Crystal & Symmetry & Case & Method & Remark & Result & expt. \\
\hline
K2PbPBr & Cmmm & - & r2SCAN & - & enthalpy of formation -0.72 eV/atom & - \\
R8 Si & R-3 & -2% biaxial strain in the (0001) plane & PET-MAD-S 1.6 (machine-learned potential) & - & lowest optical phonon frequency at Γ (imaginary shown as negative) 131.9 1/cm & - \\
tetragonal SnGeC14 & P-4m2 & biaxially strained by +0.5% in the (001) plane & PBE & without LO-TO splitting & ω_max(Γ) 1179 1/cm & - \\
cubic TaNbCr4 & F-43m & - & PBEsol & - & enthalpy of formation -0.08 eV/atom & - \\
trigonal NiAl2 & P-3m1 & biaxially strained by +1.5% in the (0001) plane & AM05 & - & N(E) within ~0.2 eV of E_F 0.430 states/eV per atom & - \\
half-Heusler GdPtBi & - & - & PBEsol & - & V/N 24.9 Å³ per atom & - \\
GeTe & - & two-dimensional structure, biaxial in-plane strain ε = +0.5% & PBE+SOC & - & computed E_g^dir 0.752 eV & - \\
monoclinic GeSiN2O & Cc & - & PBEsol & - & energy per atom referenced to the Cm atomic arrangement 6.199 meV/atom & - \\
Ga3AlN4 & P-43m & +1% uniaxial strain along [111], other dimensions held & PET-OMAD-S (machine-learned potential) & - & energy difference ΔE with respect to the unstrained lattice 1.261 meV/atom; σ (uniaxial, tension positive) 3.657 GPa & - \\
W & - & - & LDA & - & N(E) within ~0.2 eV of E_F 0.468 states/eV per atom; avg. Fermi velocity v_F 8.255 10⁵ m/s & - \\
trigonal Ba2MgF6 & P-3m1 & - & TPSS & - & computed VBM–CBM gap 5.69 eV & - \\
trigonal GaAlP2 & P3m1 & - & PBE & - & Hill shear modulus 47.84 GPa; E_Hill 119.5 GPa; single-crystal elastic constant C11 149.6 GPa; single-crystal elastic constant C12 51.07 GPa; single-crystal elastic constant C13 35.37 GPa & - \\
tetragonal PbZrO2Se & P4/mmm & - & PBEsol & doubtful: it includes the strain energy of another functional's geometry & enthalpy of formation -1.88 eV/atom & - \\
orthorhombic SnGeO4 & Pmn2_1 & under uniaxial strain of +2% in the [100] direction, other dimensions fixed & PET-OMAD-S (machine-learned potential) & - & energy difference ΔE with respect to the unstrained lattice 5.315 meV/atom; σ (uniaxial, tension positive) 7.722 GPa & - \\
body-centered cubic Li & - & - & PBEsol & - & mass density 0.572 g cm⁻³; avg. NN distance r_NN 2.969 Å; lattice parameter a 3.428 Å; mean Li-site bond distance (CN = 8) 2.969 Å & density = 0.53 g/cm³ (bcc, 293 K), a = 3.509 Å (bcc, 293 K) \\
orthorhombic PbAl2HfO6 & Imm2 & - & revPBE & - & computed VBM–CBM gap 3.06 eV & - \\
tetragonal Sn3Si & P-4m2 & biaxially strained by -3% in the (100) plane & PBE0 & doubtful: the step to a band edge, which was taken from another method's bands, may not hold here & computed E_g^dir 0.657 eV & - \\
NaAu3O2 & P-3m1 & - & HSE06@PBE & - & computed VBM–CBM gap 2.18 eV & - \\
CuAu-ordered InGaSb2 & P-4m2 & -0.8% uniaxial deformation along [100] & r2SCAN & doubtful: so small a gap may close between the k-points & computed VBM–CBM gap 0.05 eV & unstrained Ga0.5In0.5Sb (alloy, F-43m): band gap = 0.43 eV \\
orthorhombic Rb2VOF5 & Cmcm & - & PBE+U & - & V/N 18.8 Å³ per atom & - \\
Nd2NiO4 & Fmmm & at 5 GPa & rigid-ion Morse (force field) & - & V/N 13.0 Å³ per atom & Nd2NiO4 (Cmce) at ambient pressure: volume = 13.04 Å³/atom (diffraction) \\
orthorhombic Zr4O7Te & Pmm2 & +2.4% uniaxial deformation along [010] & PBEsol & - & distance from oxygen to the furthest atom in its first coordination sphere 2.243 Å; ⟨ε_⊥⟩ -0.276 % & - \\
tetragonal TaVC2 & P4/mmm & - & PET-OMAD-S (machine-learned potential) & - & enthalpy of formation -0.56 eV/atom & - \\
monoclinic Au3Ag4In5 & Cm & biaxially strained by -1.5% in the (010) plane & r2SCAN & doubtful & energy difference ΔE with respect to the unstrained lattice 4.299 meV/atom & - \\